Calculated properties

1. Hf3AlN (space group Cmcm), W substituting for Hf (15-fold site), 1 in 18: DFT (r2SCAN) lattice constant a 3.289 Å, lattice constant b 11.27 Å, c lattice constant 8.826 Å, average distance from the dopant site to its 2 nearest neighbors 2.229 Å, change in average atomic volume -1.575 %
2. rhombohedral lanthanum hafnium arsenide LaHfAs$_2$ (space group #166): DFT (r2SCAN) lattice constant a 4.036 Å, c lattice constant 20.29 Å, ρ$_{calc}$ 8.130 g/cc, mean distance to the closest neighbouring atom 2.818 Å, shortest interatomic distance 2.751 Å
3. SrZn11 (space group I41/amd): DFT (r2SCAN) lattice constant a 10.59 Å, c lattice constant 6.815 Å; vs expt.: a = 10.749, c = 6.899 Å (298 K, diffraction)
4. monoclinic Y$_6$RhZn intermetallic (space group #12), Ag$_{\mathrm{Zn}}$ defect, 1 in every 4 substituted: DFT (r2SCAN) lattice constant a 7.011 Å, lattice constant b 7.008 Å, c lattice constant 9.661 Å, average distance from the dopant site to its 8 nearest neighbors 3.028 Å, change in average atomic volume 0.254 %
5. ilmenite-type MgGeO$_3$: hybrid DFT (HSE06) lattice constant a 4.936 Å, c lattice constant 13.75 Å, ρ$_{calc}$ 4.977 g/cc, mean distance to the closest neighbouring atom 1.892 Å, shortest interatomic distance 1.860 Å; vs expt.: a = 4.936, c = 13.76 Å (ilmenite), density = 4.97 g/cm³ (ilmenite)
6. trigonal palladium nickel platinum germanide PdNi$_5$PtGe$_4$ (space group #156): DFT (r2SCAN) lattice constant a 3.924 Å, c lattice constant 11.17 Å
7. orthorhombic MnAu$_5$Cu$_6$ intermetallic (space group #71): DFT (r2SCAN) lattice constant a 3.941 Å, lattice constant b 7.282 Å, c lattice constant 12.01 Å, ρ$_{calc}$ 13.70 g/cc, mean distance to the closest neighbouring atom 2.668 Å, shortest interatomic distance 2.646 Å
8. hexagonal CaZn$_2$ intermetallic (space group #194): DFT (r2SCAN) lattice constant a 5.549 Å, c lattice constant 8.768 Å
9. monoclinic TiNi$_2$ZnAl$_4$ intermetallic (space group #12), Mn$_{\mathrm{Ti}}$ defect, 1 in every 4 substituted: DFT (PBEsol) lattice constant a 5.509 Å, lattice constant b 5.510 Å, c lattice constant 7.511 Å, average distance from the dopant site to its 12 nearest neighbors 2.736 Å, change in average atomic volume -1.409 %
10. rhombohedral zinc rhenium fluoride ZnReF$_6$ (space group #148): DFT (r2SCAN) lattice constant a 5.081 Å, c lattice constant 13.92 Å
11. tetragonal ordered In$_{0.75}$Al$_{0.25}$Sb (space group #121), Cd$_{\mathrm{In}}$ defect (site 2 of 2), 1 in every 12 substituted: DFT (r2SCAN) lattice constant a 6.431 Å, c lattice constant 12.97 Å, average distance from the dopant site to its 4 nearest neighbors 2.805 Å, change in average atomic volume -0.277 %
12. kesterite-type Cu$_2$ZnSnSe$_4$, Cd$_{\mathrm{Cu}}$ defect (site 1 of 2), x_Cd = 10%: DFT (r2SCAN) lattice constant a 5.745 Å, c lattice constant 11.47 Å, average distance from the dopant site to its 4 nearest neighbors 2.640 Å, change in average atomic volume 2.393 %